First-principles data

Within DFT-r2SCAN, Gd₂RuO₆ (space group No. 19) is found to have a maximum atomic magnetic moment μ_max of 6.86 Bohr magnetons, a net magnetization of 1.56 T and an energy gain of the FM state over the most stable alternative spin configuration of 1 meV per magnetic atom.

Na₂SrBi₃ReO₁₃ (space group No. 147) was studied in DFT-HSE06, where its calculated minimum direct energy gap equals 2.78 eV and its calculated fundamental gap including spin–orbit effects equals 2.72 eV.

Within DFT-HSE06, Sr2ZrTiO6 (space group P21/c) is found to have a calculated electronic band gap of 4.25 eV.

Within DFT-r2SCAN, BiTi3O6 (space group P-1) is found to have a net magnetization of 0.00 μ_B/atom.

Within DFT-r2SCAN, Ta2IrAl3 (space group R-3m) is found to have a root mean square Fermi velocity of 3.73 10⁵ m/s, an ω_p (E ∥ a) of 3.64 eV, a plasma frequency ω_p along b of 3.64 eV and an unscreened plasma frequency along c of 3.80 eV.

Within DFT-r2SCAN, AlTiTaO₆ (space group No. 102) is found to have a net magnetization of 0.00 μ_B/atom.

Within the study of a defect (r²SCAN, against HSE06's band edges), the O vacancy in Li₄Zn₂₇TeO₃₂ (space group No. 81) is found to have a formation energy of V_O at midgap in the O-poor limit of -1.26 eV.

Within DFT-r2SCAN, WTcIr₂ (space group No. 63) is found to have a net magnetization of 0.00 μ_B/atom.

Within DFT-r2SCAN, CsPd2Rh2O8 (space group P21/m) (remark: the magnetic order is undecided) is found to have a maximum atomic magnetic moment μ_max of 0.27 Bohr magnetons, a net magnetization of 0.05 T, an abs(P(E_F)) of 98 % and an energy gain of the FM state over the most stable alternative spin configuration of 0.0 meV per magnetic atom.

Within DFT-r2SCAN, Zr5O4N4 (space group F-43m) is found to have a net magnetization of 0.00 μ_B/atom.

LiCa₂IBr₂ClF (space group No. 1) was studied in r²SCAN+rVV10, where its bulk elastic modulus equals 15 GPa.

Within DFT-r2SCAN, Ga₃SnRu₄(BO₃)₈ (space group No. 2) is found to have a ρ_calc of 5.50 g/cm3, an atomization energy per atom of 5.87 eV per atom and a density of states at the Fermi level of 0.089 per eV per atom.

NaNiSi2O6 (space group C2/c) was studied in DFT-r2SCAN, where its E_form equals -2.34 eV per atom.

Mg₃ZnSe₄ (space group No. 121) was studied in r²SCAN+rVV10, where its calculated electronic band gap equals 2.91 eV.

MgCr3N4 (space group Cmmm) was studied in DFT-r2SCAN, where its average volume per atom equals 8.9 A^3/atom.

Cd2P5 (space group F-43m) was studied in DFT-HSE06, where its calculated minimum direct energy gap equals 1.61 eV.

Within DFT-r2SCAN, CaBiO(CO₃)F (space group No. 29) is found to have an average volume per atom of 12.3 A^3/atom. Experimentally, CaBiO(CO3)F (Pmmn) has a volume of 12.23 Å³/atom (diffraction).

Within DFT-r2SCAN, Hf₇Rh₂B₁₁ (space group No. 164) is found to have an E_form of -0.96 eV per atom.

Within DFT-HSE06, CdBe2Se3 (space group Fdd2) is found to have a calculated electronic band gap of 3.34 eV.

Sc₂Hf₈Sn₂N₉ (space group No. 123) was studied in DFT-r2SCAN, where its calculated electronic band gap equals 0.00 eV.

the (110) Cs₄Bi₂O₅ surface (space group No. 11) was studied in r²SCAN+rVV10, where its surface energy equals 0.27 J/m2.

The (0001) surface of Ta9Sn3N4 (space group P-31m) was studied in DFT-PBEsol, where its surface energy equals 0.20 J/m2.

Sr4Mg3 (space group I4/mmm) was studied in DFT-r2SCAN, where its ρ_calc equals 2.51 g/cm3, its energy relative to competing phases equals 62 meV atom⁻¹, its atomization energy per atom equals 1.77 eV per atom and its density of states at the Fermi level equals 0.90 per eV per atom.

Within DFT-r2SCAN, Mn₂Fe₃Si₃ (space group No. 63) is found to have a ρ_calc of 6.31 g/cm3, an energy relative to competing phases of 3 meV atom⁻¹, an atomization energy per atom of 4.64 eV per atom and a density of states at the Fermi level of 0.46 per eV per atom.